Computed values

H3Cu2O3Br (R-3m) by PBEsol -> formation energy from the elements -0.8 eV/atom [experimental value: CuBr2(Cu(OH)2)3 (phase not stated): formation enthalpy = -378.1 kcal/mol (single crystal, 298 K)]
MoW3Nb4 (Pm) by PET-MAD-S 1.6 (machine-learned potential) -> K_0 164 GPa
NbZr2TiSi4 (Pmmm), (001) in-plane biaxial strain of +2.4% by PBEsol -> DOS within ~0.2 eV of E_F 0.537 states/eV per atom, strain energy 8.383 meV/atom, ⟨σ_∥⟩ (tension positive) 3.636 GPa
In4PAs3 (R3m) by PBE (remark: doubtful) -> elastic constant C44 22.78 GPa, VRH Poisson's ratio 0.289, Vickers hardness (empirical model) 3.763 GPa, speed of sound (longitudinal, polycrystalline) 4.038 km s⁻¹, transverse wave speed c_T in a polycrystalline solid 2.200 km s⁻¹, θ_D from the mean sound velocity 238.3 K
PtZrS4 (C2/m), uniaxial strain ε = +0.8% along [001] by optB88-vdW -> electron band mass 0.38 m_0
Al6WZr (C2/m), (001) in-plane biaxial strain of +2% by r2SCAN -> DOS within ~0.2 eV of E_F 0.292 states/eV per atom
Rh (Fm-3m) by r2SCAN -> volume 14 Å³ per atom [experimental value: volume = 13.75 Å³/atom (diffraction)]
VNbC (P3m1), (11-20) in-plane biaxial strain of +4.5% by PBEsol -> DOS within ~0.2 eV of E_F 0.547 states/eV per atom, strain energy 64.80 meV/atom, ⟨σ_∥⟩ (tension positive) 17.78 GPa
ZnMgO2 (P3m1), (0001) in-plane biaxial strain of +3% by LDA (remark: without LO-TO splitting) -> highest optical phonon frequency at Γ 536 cm-1
ZnCoS2 (Cm) by PBEsol -> crystal density 4.471 g/cc, mean distance to the closest neighbouring atom 2.220 Å, a 6.254 Å, unit-cell parameter b 3.652 Å, cell parameter along the c axis 6.129 Å, conventional unit cell angle β 90.42 deg
6H-SiC (P6_3mc) by PBE+D3(BJ) -> volume 10 Å³ per atom [experimental value: volume = 10.36 Å³/atom (6-layer polytype, diffraction)]
Ta2O5 (Pbam), (010) in-plane biaxial strain of +1.2% by LDA (remark: doubtful) -> orientationally averaged effective hole mass (harmonic average) 5.715 m_0
In3Cu (P4/mmm), with the lattice vectors of AgIn3 by PBEsol (remark: doubtful) -> DOS within ~0.2 eV of E_F 0.444 states/eV per atom
Si2CO6 (C2) by PBEsol -> θ_D from the mean sound velocity 697.7 K
NiCoGeSi (Pmc2_1), uniaxial strain ε = +0.75% along [010] by PBEsol -> a 3.195 Å, unit-cell parameter b 5.865 Å, cell parameter along the c axis 5.240 Å, crystal density 7.385 g/cc, mean distance to the closest neighbouring atom 2.285 Å, minimum distance from Ni to its nearest neighbors 2.273 Å
TiSi7C8 (P3m1) by B3LYP -> calculated E_gap 2.2 eV
SbVC2, nanosheet by optB88-vdW (remark: doubtful) -> EA 5.3 eV
Zr4O7S (Pmm2) by PBEsol -> volume 13 Å³ per atom
cubic PbRbI3 by LDA -> VRH Poisson's ratio 0.328, speed of sound (longitudinal, polycrystalline) 2.585 km s⁻¹, transverse wave speed c_T in a polycrystalline solid 1.309 km s⁻¹, θ_D from the mean sound velocity 120.9 K
TaWRe2Te8 (Pm) by r2SCAN+rVV10 -> DOS within ~0.4 eV of E_F 0.382 states/eV per atom
Sn2Cu3Ni3 (Pm), uniaxial strain ε = -1.5% along [001] by PBEsol -> a 5.273 Å, unit-cell parameter b 4.264 Å, cell parameter along the c axis 5.242 Å, crystal density 9.664 g/cc, mean distance to the closest neighbouring atom 2.532 Å, minimum distance from Ni to its nearest neighbors 2.515 Å
Pb2TiSnO6 (Fm-3m), -2% uniaxial strain along [110] by PBE (remark: doubtful) -> orientationally averaged effective hole mass (harmonic average) 0.581 m_0
HgZn5Se6 (Pm), +2% biaxial strain in the (001) plane by mBJ -> electron band mass 0.18 m_0
CaF2 (P42/mnm), +3.6% biaxial strain in the (001) plane, other dimensions held by PET-MAD-S 1.6+D3(BJ) (machine-learned potential) -> strain energy 17.40 meV/atom, ⟨σ_∥⟩ (tension positive) 4.529 GPa
hexagonal WSi2 (P6222) by PBE -> a 4.613 Å, cell parameter along the c axis 6.646 Å, crystal density 9.762 g/cc, mean distance to the closest neighbouring atom 2.579 Å, minimum distance from Si to its nearest neighbors 2.573 Å, longest center-to-vertex distance in the Si coordination polyhedron 2.688 Å [experimental value: a = 4.61, c = 6.415 Å (hexagonal C40), density = 10.12 g/cm³ (CrSi2 type (C40), X-ray density)]
Al4NPAs2 (P-42m) by PBEsol -> formation energy from the elements -0.5 eV/atom
Ga3P2N (Cmc2_1), uniaxial strain ε = +2.4% along [001] by GLLB-SC -> orientationally averaged effective hole mass (harmonic average) 0.370 m_0
TiW (P2_1/m), with the lattice vectors of WMo by PBEsol -> mean distance to the closest neighbouring atom 2.691 Å, average nearest-neighbor distance at the 8-coordinate Ti site 2.733 Å
hcp Ni by PBE -> DOS within ~0.2 eV of E_F 2.075 states/eV per atom, ⟨v_F⟩ 2.056 10⁵ m/s, spin polarisation near the Fermi level -83.33 %, polycrystalline shear modulus in the Voigt-Reuss-Hill approximation 76.45 GPa, E_VRH 202.9 GPa, largest single-site spin moment (m_max) 0.604 μ_B [experimental value: Ni (Fm-3m): shear modulus = 76 GPa (electroformed), ordered moment = 0.6 μB (for Ni, reduced to saturation at 0 K); Ni (fcc, Fm-3m): Young's modulus = 215 GPa]
GeHfO4 (P2_1/c) by PBE (remark: without LO-TO splitting) -> highest optical phonon frequency at Γ 773 cm-1
Mg5CoO6 (P3m1) by rigid-ion Morse (force field) -> lowest zone-center optical phonon frequency (negative if imaginary) 69.86 cm-1
ScLi6La (R-3m) by PBE -> lowest zone-center optical phonon frequency (negative if imaginary) 27.43 cm-1